Simulation summary

ScTaO4 (P21), +4.5% biaxial strain in the (100) plane by LDA -> volume 11.1 Å³/atom
Au3Cd (No. 225) by r²SCAN -> volume 18.2 Å³/atom; vs measured: Au3Cd (P4/mmm): volume = 17.46 Å³/atom (diffraction)
Ti2ZrMoC4 (No. 12), -1% equibiaxial strain in (001) by LDA -> volume 10.3 Å³/atom
ScInS3 (No. 156) by r2SCAN+D3(BJ) -> volume 24.3 Å³/atom